DFT results

With rVV10, we obtain for YbAgGe in #189 a mean atomic volume of 21 Å³ per atom. When YbAgGe (P-62m) is measured, the volume is 19.81 Å³/atom (diffraction).
Calculations on CsCl-type ScCu with SCAN yield a mean atomic volume of 17 Å³ per atom. Experimentally, it has a volume of 17.26 Å³/atom (diffraction).
Calculations on B1 LiCl with revPBE yield a mean atomic volume of 18 Å³ per atom. Measurements on it find a volume of 17.00 Å³/atom (diffraction).
Calculations on CuSe3Br in Pmna with GGA-PBE yield a mean atomic volume of 28 Å³ per atom. Experiment gives CuSe3Br (Pmna) a volume of 24.80 Å³/atom (diffraction).
Calculations on rock-salt ThC in #225 with OFR2 yield a mean atomic volume of 19 Å³ per atom.
Calculations on Ag2PdO2 in Immm with HSEsol yield a mean atomic volume of 13 Å³ per atom. Experimentally, Ag2PdO2 (Immm) has a volume of 13.56 Å³/atom (diffraction).
With GGA-PBE, we obtain for FeB-type MnB a mean atomic volume of 8 Å³ per atom. Experimentally, MnB (Pnma) has a volume of 8.58 Å³/atom (diffraction).
Calculations on hexagonal perovskite Ba₅Nb₄O₁₅ with r2SCAN+rVV10 yield a mean atomic volume of 14 Å³ per atom. In the lab, it shows a volume of 14.28 Å³/atom (298 K, diffraction).